{"compound": "ordered TaMo1.5W1.5", "space_group": "Pmmn, orthorhombic", "system": "m/n superlattice, m = 2, n = 2", "method": "r²SCAN", "energy of formation [eV/atom]": -0.10}
{"compound": "WPt2Pd2", "space_group": "C2/m", "method": "TPSS", "remark": "doubtful: it includes the strain energy of another functional's geometry", "energy of formation [eV/atom]": -0.21}
{"compound": "Ti2GaN", "space_group": "P63/mmc", "method": "SOGGA", "energy of formation [eV/atom]": -1.37}
{"compound": "MnCrB4", "space_group": "P6/mmm, hexagonal", "system": "m/n superlattice, m = 2, n = 2", "method": "BEEF-vdW", "remark": "doubtful", "volume [Å³/atom]": 7.6}
{"compound": "Ti4CN", "space_group": "I-4m2, tetragonal", "system": "m/n superlattice, m = 1, n = 1", "method": "r2SCAN+rVV10", "density of states within about 0.4 eV of the Fermi level [states/eV per atom]": 0.530}
{"compound": "SrZrN2", "space_group": "R-3m, rhombohedral", "method": "HSE", "calculated band gap [eV]": 1.15}
{"compound": "InAl2NP2", "space_group": "P3m1, trigonal", "method": "r²SCAN", "density [g/cm³]": 3.638, "mean distance to the nearest neighbour [Å]": 2.166, "lattice constant a [Å]": 3.758, "lattice constant c [Å]": 9.135, "mean distance from P to its 4 nearest neighbours [Å]": 2.361}
{"compound": "Sr4Hg3Ga", "space_group": "Pmm2, orthorhombic", "method": "HSE", "density of states within about 0.4 eV of the Fermi level [states/eV per atom]": 0.691}
{"compound": "hexagonal zinc(II) sulfide", "method": "r2SCAN+rVV10", "hole mass (harmonic mean over directions) [m_e]": 0.491, "expt.": "hole mass = 1.4 m_e (along c, top)"}
{"compound": "Os4Al", "space_group": "I4/m, tetragonal", "method": "GGA-PBEsol", "energy of formation [eV/atom]": 0.09}
{"compound": "B2 VRu", "method": "SevenNet-l3i5 (machine-learned potential)", "volume [Å³/atom]": 13.7, "expt.": "volume = 13.50 Å³/atom (diffraction)"}
{"compound": "FeCoRuGe", "space_group": "R-3m, rhombohedral", "system": "m/n superlattice, m = 2, n = 2", "method": "PET-OMat-S (machine-learned potential)", "volume [Å³/atom]": 12.7}